First-principles data

According to HSE06@PBE, zinc-blende GeC (space group #216) has a calculated band gap of 2.4 eV.
At the DFT (PBEsol) level, cubic SnPb3Te4 (space group #221) shows a bulk modulus of 46 GPa.
According to PET-OMat-S (machine-learned potential), WTiCN (space group R3m) (remark: without LO-TO splitting) has a highest zone-center phonon of 702 cm-1.
At the SevenNet-l3i5 (machine-learned potential) level, rhombohedral CaB2PtO6 (space group #148) ((10-10) in-plane biaxial strain of +0.5%) shows an energy relative to the unstrained cell of 0.320 meV/atom and a mean in-plane stress, positive in tension of 0.926 GPa.
According to DFT (PBEsol), LiNbO3-type ZnSnO3 (at the lattice parameters of MnSnO3) has a mean distance to the nearest neighbour of 2.038 Å and a mean distance from the Zn site to its 6 nearest neighbours of 2.190 Å.
According to PET-OMAD-S (machine-learned potential), tetragonal RuCuAl (space group #107) has an elastic constant C44 of 108.1 GPa and a Poisson's ratio (Hill average) of 0.360.
According to DFT (PBE), MgMnS2 (space group P-4m2) has a shear modulus (Hill average) of 18.60 GPa, a Young's modulus (Hill average) of 50.18 GPa, a highest zone-centre vibration of the computed cell of 338.4 cm⁻¹, a largest spin moment on one atom of 3.935 μB, a Poisson's ratio (Hill average) of 0.349 and a longitudinal speed of sound in a polycrystal of 5.439 km/s.
According to PET-OMAD-S (machine-learned potential), orthorhombic LaSO (space group #64) ((001) in-plane biaxial strain of -1.5%) has an energy relative to the unstrained cell of 3.433 meV/atom and a mean in-plane stress, positive in tension of -1.746 GPa.
At the HSE06@PBE level, hexagonal InGaO3 (space group #194) (1.5 GPa) shows a calculated smallest direct gap of 3.445 eV. Measurements on InGaO3 (β-Ga2O3 type, C2/m) at ambient pressure find a band gap of 3.3 eV (approximate).
According to DFT (PBEsol), monoclinic HfNb2TiC4 (space group #12) ((001) in-plane biaxial strain of -1.2%) has a density of states within about 0.2 eV of the Fermi level of 0.309 states/eV per atom, an energy relative to the unstrained cell of 6.963 meV/atom and a mean in-plane stress, positive in tension of -8.189 GPa.
At the PET-OMat-S (machine-learned potential) level, zinc-blende InSb (space group #216) ((001) in-plane biaxial strain of +1%) (remark: without LO-TO splitting) shows a highest zone-center phonon of 158 cm-1. As measured, unstrained InSb (F-43m) has a highest zone-centre phonon of 179.5 cm⁻¹ (300 K, THz-TDS and far-FTIR reflectivity).
At the HSE06@PBE level, monoclinic In7AlP6As2 (space group #6) shows a calculated smallest direct gap of 1.499 eV.
According to PET-OMat-S (machine-learned potential), an atomically thin sheet of Pt3Se4Te2 (biaxially strained in plane by +1%) has an energy relative to the unstrained cell of 2.057 meV/atom and a mean in-plane stress, positive in tension of 2.224 N/m.
According to PET-OMat-S (machine-learned potential), hexagonal CsSb (space group #194) has a volume of 78 Å³/atom. Measurements on CsSb (P212121) find a volume of 46.16 Å³/atom (diffraction).
According to MACE-MPA-0 (machine-learned potential), rhombohedral TaWMo3Cu (space group #160) has a lowest optical phonon at the zone centre (negative if imaginary) of 81.95 cm⁻¹.
At the DFT (PBE) level, InGa3B2P6 (space group P-4m2) shows an electron effective mass of 0.30 m_e.
At the DFT (PBE) level, L12 Ni3Fe (space group #221) ((001) in-plane biaxial strain of +2.4%) shows a volume of 11 Å³/atom. Measurements on unstrained Ni3Fe (Pm-3m) find a volume of 11.14 Å³/atom (diffraction).
At the DFT (r2SCAN) level, Mn3Sn3GeO8 (space group P1) shows a magnetic moment of 0.0 μB/atom.
At the PET-OMat-S (machine-learned potential) level, tetragonal Ni6SbSe2 (space group #107) shows a lowest optical phonon at the zone centre (negative if imaginary) of 67.72 cm⁻¹.
At the DFT (PBE) level, monoclinic CoNiGeSi (space group #11) shows a density of states within about 0.2 eV of the Fermi level of 0.362 states/eV per atom.
According to DFT (PBEsol), WNb2VO8 (space group Pm) has a lattice constant a of 4.817 Å, a lattice constant b of 2.853 Å, a lattice constant c of 9.638 Å, a density of 6.877 g/cm³, a mean distance to the nearest neighbour of 1.969 Å and a β of the conventional cell of 90.73 °.
According to hybrid DFT (HSE06), orthorhombic HfGeO4 (space group #59) has a calculated smallest direct gap of 3.215 eV.
According to DFT (r2SCAN), CuIn (space group P-3m1) (remark: doubtful) has a mean Fermi velocity of 9.901 10⁵ m/s.
At the r2SCAN+rVV10 level, orthorhombic InB5N3P3 (space group #38) shows a formation energy of 0.1 eV/atom.